compound & space group & case & functional & remark & result & measured \\
\hline
TaP & No. 109 & biaxially strained by -3% in the (100) plane & MACE-MPA-0 (machine-learned potential) & - & atomic volume 14.9 Å^3/atom & - \\
Pd4Ag2ZnHg & P4/mmm & - & DFT (PBEsol) & - & atomic volume 15.5 Å^3/atom & - \\
Mn3CoNi4 & P4/mmm & - & SCAN & - & N(E) within ~0.2 eV of EF 0.671 states/eV per atom; electron spin polarization in an energy window around EF -20.50 %; largest local spin magnetic moment μ_spin 3.393 μB & - \\
MgFe2TaO6 & No. 146 & - & CHGNet 0.3.0 (machine-learned potential) & not the ground state; without LO-TO splitting & highest Γ-point phonon frequency 679 cm⁻¹ & - \\
ScNi4As2 & No. 136 & - & hybrid DFT (HSE06) & - & calculated energy gap 0.00 eV & - \\
Sc3Tl & Pm-3m & - & DFT (PBEsol) & - & ρ 6.328 g/cm^3; average nearest-neighbour interatomic distance 3.157 Å; lattice parameter a 4.465 Å; avg. NN distance at the Tl site (12 neighbors) 3.157 Å & - \\
Mn2RuSn & No. 216 & ferromagnetic alignment & WC & - & net magnetization 1.74 Bohr magnetons per atom & - \\
CaGa2Bi2 & No. 194 & - & r2SCAN+rVV10 & - & N(E) within ~0.2 eV of EF 0.038 states/eV per atom & - \\
UPd4Sn & No. 216 & - & PBEsol+SOC & doubtful & calculated energy gap 0.00 eV & - \\
ScRh4Al3 & No. 166 & - & DFT (r2SCAN) & - & E_form -1.16 eV per atom & - \\
Cs2N3Br & No. 127 & - & DFT (LDA) & doubtful: it includes the strain energy of another functional's geometry & E_form -0.95 eV per atom & - \\
AuPbBi & No. 156 & +2% biaxial strain in (0001), no Poisson relaxation & DFT (r2SCAN) & - & N(E) within ~0.2 eV of EF 0.382 states/eV per atom; mean Fermi velocity ⟨vF⟩ 7.907 10⁵ m/s; ⟨σ∥⟩ (tension positive) 1.046 GPa & - \\
ordered In0.75Ga0.25P & No. 166 & under an applied pressure of 1.5 GPa & AM05 & - & calculated energy gap 0.00 eV & In0.75Ga0.25P (P63mc): band gap = 1.6 eV (nanostructure, 10 K, photoluminescence assigned to band-to-band emission) \\
B2 RuAl & No. 221 & - & PBEsol+DMFT & - & maximum long-time d-shell magnetic moment in the paramagnetic phase 0.128 μB; maximum short-time (τ = 0) d-shell moment 1.409 μB; quasiparticle mass renormalization 1.203 & - \\
MgHgZn2Se2S2 & No. 8 & - & DFT (r2SCAN) & - & Debye temperature (elastic) 242.3 K & - \\
InAg2Sb & No. 11 & - & SG4 & - & calculated energy gap 0.00 eV & - \\